DFT results

| compound | symmetry | system | method | estimated Stokes shift for trivalent cerium [eV] | predicted full width at half maximum of each of the two Ce³⁺ emission sub-bands at 300 K [meV] |
|---|---|---|---|---|---|
| La4CaSi3O13 | P6_3 | - | an estimate of Ce³⁺'s light (r2SCAN+U ΔSCF and a learned potential's force constants) | 0.29 | 221 |
| monoclinic barium magnesium disilicate | - | - | an estimate of Ce³⁺'s light (r2SCAN+U ΔSCF and a learned potential's force constants) | 0.23 | 203 |
| GdHBrF | R-3m | - | an estimate of Ce³⁺'s light (PBEsol ΔSCF and a learned potential's force constants) | 0.37 | 303 |
| lanthanum oxysulfate | C2/c | - | an estimate of Ce³⁺'s light (PBEsol ΔSCF and a learned potential's force constants) | 0.14 | 156 |
| dicalcium aluminate | Ima2 | - | an estimate of Ce³⁺'s light (PBEsol ΔSCF and a learned potential's force constants) | 0.80 | 360 |
| AlSr3O4F | I4/mcm | - | an estimate of Ce³⁺'s light (r2SCAN+U ΔSCF and a learned potential's force constants) | 0.13 | 147 |
| Zr3Y4O12 | P-1 | - | an estimate of Ce³⁺'s light (PBEsol ΔSCF and a learned potential's force constants) | 0.34 | 251 |
| YSeO3F | P2_1/c | - | an estimate of Ce³⁺'s light (r2SCAN+U ΔSCF and a learned potential's force constants) | 0.35 | 248 |
| BaSBr | Immm | - | an estimate of Ce³⁺'s light (PBEsol ΔSCF and a learned potential's force constants) | 0.38 | 240 |
| HfBa4O6 | R-3c | site: Ba1 | an estimate of Ce³⁺'s light (r2SCAN+U ΔSCF and a learned potential's force constants) | 0.35 | 242 |
| MgSrBaSi2O7 | P2_1 | - | an estimate of Ce³⁺'s light (r2SCAN+U ΔSCF and a learned potential's force constants) | 0.15 | 156 |
| LaSr2SbO6 | P2_1/c | - | an estimate of Ce³⁺'s light (r2SCAN+U ΔSCF and a learned potential's force constants) | 0.26 | 235 |